Calculated properties

Task: estimate the hybrid DFT (HSE06) result for AgIn2AsS2 in I-4m2.
Answer: V/N 26.0 Å3/atom

Q: What does DFT (r2SCAN) give for the (011) face of perovskite SrIrO3 in #62?
A: The E_vac − E_F is 3.87 eV.
When SrIrO3 (orthorhombic perovskite, Pnma) is measured, the work function is 5.3 eV (film, XPS secondary electron cut-off).

Q: What does DFT (r2SCAN) give for Ag3 Pd6 Sn1 in #12?
A: The density ρ is 11.22 g/cm^3, the decomposition energy (negative if stable) is 2 meV per atom, the crystal binding energy relative to isolated atoms is 3.89 eV/atom and the electronic DOS g(E_F) is 0.37 per eV per atom.

Q: What does DFT (r2SCAN) give for the (112) face of Ag1 In1 Mn1 Te3 in #8?
A: The surface energy σ is 0.32 J/m2.

Q: What does HSE06 with spin-orbit coupling where it matters, over all directions give for ordered AgIn0.5Ga0.5Te2 in #82?
A: The electron band mass is 0.09 mₑ.

Q: What does DD-RSH-CAM with spin-orbit coupling give for BiGaO3 in Pcca?
A: The theoretical E_g is 3.71 eV.

Q: What does r2SCAN, with independent particles give for cubic Laves phase NpIr2?
A: The k (film, λ = 193 nm) is 2.28 and the real part of the film's complex refractive index at 193 nm is 1.43.

Task: estimate the DFT (r2SCAN) result for Al4 C1 O4 in #36.
Answer: Debye sound velocity 5.72 km/s, fastest elastic wave speed in any crystal direction 10.47 km/s, speed of the slowest acoustic mode in its slowest direction 4.50 km/s, Z_ac (polycrystalline) 25.4 MRayl and amorphous limit of the lattice thermal conductivity at 300 K from the Cahill model 1.44 W/(m K)

Task: estimate the r2SCAN+rVV10 result for NiAs-type IrSn in P63/mmc.
Answer: density ρ 13.40 g/cm^3, decomposition energy (negative if stable) -9 meV per atom, crystal binding energy relative to isolated atoms 5.73 eV/atom and electronic DOS g(E_F) 0.37 per eV per atom

Q: What does strained cells' levels (r2SCAN, without spin-orbit coupling) give for ordered GaTe0.25Se0.75 in #186?
A: The deformation potential Ξ of the conduction band is 5.2 eV.

Q: What does DFT (r2SCAN) give for the (001) face of Ti1 V3 in #129?
A: The E_vac − E_F is 3.35 eV.

Q: What does DFT (r2SCAN) give for Ti3Se4 in C2/m?
A: The V/N is 20.2 Å3/atom.